Calculated properties

Compound; Space group; System; Method; Remark; Result; observed
SnGaAu; No. 216; -; rev-vdW-DF2; -; cell volume per atom 22.6 Å³/atom; -
Ga2MnS4; No. 82; -; DFT-HSE06; -; largest local spin magnetic moment μ_spin 4.482 μB; -
ZnAu5La; No. 119; -; mBEEF; -; near-Fermi-level density of states (DOS, window half-width ≈ 0.2 eV) 0.394 states/eV per atom; -
Al2Ca3Se6; No. 146; -; DFT-PBEsol; -; cell volume per atom 27.7 Å³/atom; -
Nb3SeS5; No. 146; -; DFT-r2SCAN; doubtful: it includes the strain energy of another functional's geometry; heat of formation -1.15 eV atom⁻¹; -
CoGe2; No. 64; +3% equibiaxial strain in (100), other strain components zero; DFT-PBEsol; -; lowest optical-branch frequency at the BZ center (negative for an imaginary mode) 100.6 1/cm; -
CdNi2Ca; No. 166; fixed BaNi2Cd cell; DFT-PBEsol; -; lowest optical-branch frequency at the BZ center (negative for an imaginary mode) 63.90 1/cm; -
IrAgLi2Cl6; No. 164; -; DFT-PBEsol; -; reciprocal of the direction-averaged inverse hole effective mass 1.953 m0; -
Ga2SeTe2; No. 44; +3% (001) biaxial strain; DFT-PBEsol; doubtful; ε(0) 13.9; -
CuNa4KO2Se; No. 123; -; r²SCAN+D3(BJ); -; ε(0) 7.2; -
PuCl3; No. 176; +4.5% (0001) biaxial strain; DFT-HSE06; doubtful; calculated bandgap energy 0.00 eV; -
A15 V3Pt; Pm-3n; +2.4% biaxial strain in the (001) plane, other dimensions held; CHGNet 0.3.0 (machine-learned potential); without LO-TO splitting; highest optical phonon frequency at Γ 196 1/cm; -
Ag2B2TeS2Se; No. 5; +1.2% (001) biaxial strain; DFT-PBEsol; -; cell volume per atom 18.1 Å³/atom; -
Ga2S5; No. 87; -; DFT-r2SCAN; doubtful; reciprocal of the direction-averaged inverse hole effective mass 0.846 m0; -
ScGaAl; P4/nmm; -; MACE-MPA-0 (machine-learned potential); without LO-TO splitting; highest optical phonon frequency at Γ 279 1/cm; -
Sc3Pd; Immm; -; DFT-r2SCAN; -; "a-axis lattice constant 3.438 Å; b lattice parameter 4.888 Å; c 10.04 Å; theoretical density 4.747 g cm⁻³; mean NN distance 2.788 Å; mean separation ⟨d⟩ between palladium and its 8 closest neighbors 2.855 Å"; -
VTe2; No. 164; -; rVV10; -; lowest optical-branch frequency at the BZ center (negative for an imaginary mode) 97.15 1/cm; -
In2Ga2As3Sb; P3m1; at 1 GPa; GFN1-xTB (tight binding); -; lowest optical-branch frequency at the BZ center (negative for an imaginary mode) -25.46 1/cm; -
ZnPdLaCa; No. 216; -; DFT-HSE06; -; heat of formation -0.55 eV atom⁻¹; -
tetragonal HfSrO3; No. 140; +2% (001) biaxial strain; DFT-PBEsol; -; ε(0) 121.5; unstrained HfSrO3 (orthorhombic perovskite, Pnma): static permittivity 26.2 (300 K, parallel-plate capacitance)
GaIn3Se2S2; No. 160; +2% equibiaxial strain in (0001), other strain components zero; r²SCAN+D3(BJ); -; lowest optical-branch frequency at the BZ center (negative for an imaginary mode) 17.70 1/cm; -
LiO; No. 189; at p = 9 GPa; AM05; -; calculated smallest valence-to-conduction band gap at the same k-point 2.851 eV; LiO (P63/mmc) at ambient pressure: optical gap 3.0 eV (powder, 295 K, UV/Vis diffuse reflectance)
CdCu2SiSTe2Se; No. 8; shear strain of +1.2% between the [100] and [010] directions; DD-r²SCANH; -; calculated smallest valence-to-conduction band gap at the same k-point 1.309 eV; -
cubic ZrBaO3; No. 221; -; DFT-r2SCAN; -; "a-axis lattice constant 4.205 Å; theoretical density 6.176 g cm⁻³; mean NN distance 2.277 Å; minimum first-shell distance around O 2.103 Å; maximum first-shell bond length around oxygen 2.103 Å"; a = 4.185 Å (cubic), density 6.23 g/cm³ (cubic perovskite, theoretical density)